Calculated properties

[GGA-PBE] rutile VO2 [P42/mnm]: lattice constant a = 4.590 Å, unit-cell parameter c = 2.843 Å [lab value: a = 4.53, c = 2.869 Å (rutile, high-temperature tetragonal phase)]
[GGA-PBEsol] indium aluminum antimonide (In2Al3Sb5) [R3m], (11-20) facet, thickness t = 8.9 Å: electron affinity (EA) = 4.07 eV
[PET-OMat-S (machine-learned potential)] HfSSe [P3m1], isolated sheet, thickness 1 layer (remark: doubtful: it includes the strain energy of another functional's geometry): ΔHf = -1.47 eV atom⁻¹
[GGA-PBEsol] hcp Li [P63/mmc]: ρλ product along [001] = 9.530 10⁻¹⁶ Ω m²
[LDA] Ge3C(11-20) surface [P3m1], thickness t = 3.6 Å: calculated band-gap energy = 0.38 eV
[GGA-PBEsol] sodium tantalum oxide (NaTaO3) [Cmcm], (100) facet, thickness t = 10.8 Å (remark: doubtful: it includes the strain energy of another functional's geometry): γ_surf = 0.34 J m-2
[PET-MAD-S 1.6 (machine-learned potential)] body-centered cubic Au(001) surface, thickness t = 11.6 Å: γ_surf = 1.22 J m-2 [lab value: Au (Fm-3m): mean surface energy 1.41 J/m² (at melting point, in vacuum, zero creep)]
[GGA-PBE] indium gallium aluminum arsenide (InGaAlAs3) [P3m1], (11-20) facet, thickness t = 8.3 Å: electron affinity (EA) = 3.92 eV
[LDA] ZrMoTe4 [P21/m], Ta substituting for Zr, 12.5% Ta: density of states within about 0.4 eV of the Fermi energy = 0.471 states/eV per atom
[WC] Pd-Pb compound PdPb2 [I4/mcm], Ag replacing Pd, 1 out of 8: density of states within about 0.4 eV of the Fermi energy = 0.460 states/eV per atom
[PET-MAD-S 1.6 (machine-learned potential)] Ge2SiC [P3m1]: volume per atom = 16.4 Å³ per atom
[GGA-PBEsol] barium strontium hafnium oxide (BaSrHf2O6) [P4/mmm]: calculated band-gap energy = 3.57 eV
[r²SCAN] aluminum sulfide (Al2S3) [Cc], Cl replacing S (site 3 of 3), 1 out of 18 (remark: doubtful: it includes the strain energy of another functional's geometry): energy of substitution = 1.39 eV
[GGA-PBEsol] HfZrS2TeSe [C2]: hole effective mass mh* harmonically averaged over directions = 1.327 mₑ
[rSCAN] platinum silicide (Pt2Si3) [P63/mmc], (0001) facet, thickness t = 6.0 Å (remark: doubtful: it includes the strain energy of another functional's geometry): γ_surf = 1.23 J m-2
[r²SCAN] fluorite-type CoSi2: density of states within about 0.2 eV of the Fermi energy = 0.321 states/eV per atom, average Fermi velocity = 7.859 10⁵ m/s
[r2SCAN0] CdCl2-type NiCl2 [R-3m], sheet, 3 layers: electron affinity (EA) = 3.13 eV
[r²SCAN] Sn6Ge3Si5 [P1], Al replacing Sn (site 5 of 6), 1 out of 12: lattice constant a = 4.126 Å, lattice parameter b = 9.531 Å, unit-cell parameter c = 10.26 Å, doped-site bond distance d_avg, averaged over the 4 nearest neighbours = 2.626 Å, relative change in mean atomic volume = -1.482 %
[GGA-PBE] FeB-type LaSi(010) surface, thickness t = 4.0 Å: IP = 2.62 eV
[PET-OMat-S (machine-learned potential)] Ga2Al4PAs5 [P3m1], neutral antisite Ga on the As sublattice (site 4 of 5), 36-atom supercell, referenced to the pure elements: E_form = 2.88 eV
[GGA-PBEsol] ZrTiN2 [R-3m], (10-10) surface, 3.6 Å film: density of states within about 0.2 eV of the Fermi energy = 0.707 states/eV per atom
[HSE] Li5TaO5 [C2/m], F substituting for O (site 2 of 3), 20% F (remark: doubtful: the moment doesn't fit the electron count, so bands are partly filled on this k-mesh): calculated largest Eg near the Fermi energy = 4.822 eV, calculated occupied-unoccupied gap = 0.000 eV, total spin magnetic moment of the cell = 0.504 Bohr magnetons, largest local spin magnetic moment μ_spin = 0.028 Bohr magnetons
[HSE] tungsten molybdenum sulfide (WMo3S8) [Pmm2]: calculated largest Eg near the Fermi energy = 1.355 eV, calculated occupied-unoccupied gap = 1.355 eV
[GGA-PBE] orthorhombic perovskite BaTiO3: lattice constant a = 3.971 Å, lattice parameter b = 5.782 Å, unit-cell parameter c = 5.833 Å, density = 5.781 g cm⁻³, mean nearest-neighbour distance = 2.062 Å, average distance between Ba and its 12 nearest neighbours = 2.876 Å [lab value: a = 3.99, b = 5.669, c = 5.682 Å (diffraction, on the paper's own axes); BaTiO3 (perovskite, P4mm): density 6.02 g/cm³]
[GFN1-xTB (tight binding)] NbW3S4Se4 [P3m1], P substituting for Se (site 2 of 4), 8.33% P: density of states within about 0.4 eV of the Fermi energy = 0.353 states/eV per atom
[GGA-PBE] InAlAsSb [R3m], Ge replacing Al, 1 out of 7 (remark: doubtful: it includes the strain energy of another functional's geometry): energy of substitution = 1.14 eV
[GGA-PBE] AgCu2Sn [P21/m]: ΔHf = 0.04 eV atom⁻¹
[MACE-MPA-0 (machine-learned potential)] Co-Al compound CoAl6 [C2/m] (remark: without LO-TO splitting): highest-frequency Γ mode without LO–TO splitting = 327 cm⁻¹
[r²SCAN] Ni3Ti-type HfPd3: density of states within about 0.4 eV of the Fermi energy = 0.147 states/eV per atom
[LAK] In3AsSb2(100) surface [I-4m2], thickness t = 6.8 Å: IP = 4.76 eV
[r²SCAN] hafnium titanium oxide (HfTiO4) [Pmma], (100) facet, thickness t = 5.8 Å: electron affinity (EA) = 4.06 eV
[GGA-PBEsol] tantalum vanadium carbide (TaVC) [P3m1], (11-20) facet, thickness t = 6.1 Å: WF = 3.67 eV